{"formula": "Hf2GaN", "sg": "P63/mmc, hexagonal", "xc": "HSE12", "calculated band gap [eV]": 0.00}
{"formula": "YTaIr2Sb2", "sg": "Pmn21, orthorhombic", "xc": "hybrid DFT (HSE06)", "calculated band gap [eV]": 1.46}
{"formula": "InGa5Al2N2P6", "sg": "Cm, monoclinic", "xc": "hybrid DFT (HSE06)", "calculated band gap [eV]": 0.00}
{"formula": "Zr2PdS6", "sg": "P-1, triclinic", "xc": "DFT (r2SCAN)", "calculated band gap [eV]": 0.83}
{"formula": "Al4Te3SSe2", "sg": "Cm", "xc": "DD-RSH-CAM", "calculated band gap [eV]": 2.51}
{"formula": "CsAcSSe", "sg": "R3m, rhombohedral", "case": "(11-20) face, 8.9 Å film", "xc": "hybrid DFT (HSE06)", "calculated band gap [eV]": 3.09}
{"formula": "Ti4Pd4Zn", "sg": "I4/mmm, tetragonal", "case": "(001) face, 7.6 Å film", "xc": "hybrid DFT (HSE06)", "calculated band gap [eV]": 0.00}
{"formula": "LaPd4In2", "sg": "I4/mmm, tetragonal", "xc": "r²SCAN+SOC", "calculated band gap [eV]": 0.00}
{"formula": "ZrCoCu2", "sg": "Fmmm, orthorhombic", "xc": "DFT-PBEsol", "calculated band gap [eV]": 0.00}
{"formula": "IrGe", "sg": "Pnma, orthorhombic", "xc": "DFT (r2SCAN)", "calculated band gap [eV]": 0.00, "experiment": "band gap = 0 eV (a metal, no gap)"}
{"formula": "Ti6IrCo", "sg": "I4/mmm, tetragonal", "xc": "DFT-PBEsol", "calculated band gap [eV]": 0.00}
{"formula": "Ta3WMo", "sg": "C2/m", "case": "(010) surface, 4.5 Å film", "xc": "DFT (r2SCAN)", "calculated band gap [eV]": 0.00}
{"formula": "MgY3Pd2CuAl2", "sg": "Amm2", "case": "(010) surface, 6.2 Å film", "xc": "hybrid DFT (HSE06)", "calculated band gap [eV]": 0.00}
{"formula": "Ti6Sn2O", "sg": "Fm-3m, cubic", "xc": "hybrid DFT (HSE06)", "calculated band gap [eV]": 0.00}
{"formula": "In2TeSe", "sg": "P-3m1", "case": "sheet, 1 layer", "xc": "HSE12s", "calculated band gap [eV]": 1.93}
{"formula": "Cs2BaI4", "sg": "C2/m, monoclinic", "case": "(010) face, 7.6 Å film", "xc": "hybrid DFT (HSE06)", "calculated band gap [eV]": 4.04}